When RhLi$_7$ [Fm$\bar{3}$m] is calculated with rSCAN, the mean atomic volume is 15.8 A^3/atom.

We ran r2SCAN on tungsten monocarbide (WC) [P6$_3$/mmc] and found that its density of states within about 0.2 eV of the Fermi energy is 0.555 states/eV per atom.

We ran HSEsol on FeRuPt$_4$Ni$_4$ [P4mm] and found that its theoretical E$_{gap}$ is 0.00 eV.

We ran AM05 on Rb$_2$LiNiF$_6$ [Fm$\bar{3}$m] (AFM, alternating (001) planes) and found that its net spin moment is 0.00 μB/atom.

When Ta$_5$Cr$_2$ [R$\bar{3}$m] is calculated with PBEsol, the theoretical E$_{gap}$ is 0.00 eV.

We ran RPA@r2SCAN on Li$_6$PO$_5$F [F$\bar{4}$3m] and found that its ΔH$_f$ is -2.44 eV atom⁻¹.

When BaSr$_3$O$_4$ [Cmmm] is calculated with r2SCAN+rVV10, the theoretical E$_{gap}$ is 3.14 eV.

We ran MS-B86bl on NiFe [P4$_2$/mmc] (P42/mmc starting geometry) and found that its theoretical E$_{gap}$ is 0.00 eV.

When post-perovskite MgGeO3 [Cmcm] is calculated with MN15, the theoretical E$_{gap}$ is 7.12 eV. Experiment gives MgGeO3 (Pbca) an optical gap of 5.68 eV (polycrystal, 295 K, diffuse reflectance).

When W$_3$Mo$_2$ [Fmmm] (uniaxial [001] strain of -0.75%) is calculated with SevenNet-l3i5 (machine-learned potential), the E(ε) − E(0) is 0.587 meV per atom and the uniaxial normal stress (compression negative) is -1.548 GPa.

We ran BEEF-vdW on YPd [Pnma] and found that its mean atomic volume is 22.8 A^3/atom.

When HfZr3STe7 [P3m1] (at 6 GPa) is calculated with PBEsol, the density of states within about 0.4 eV of the Fermi energy is 0.341 states/eV per atom.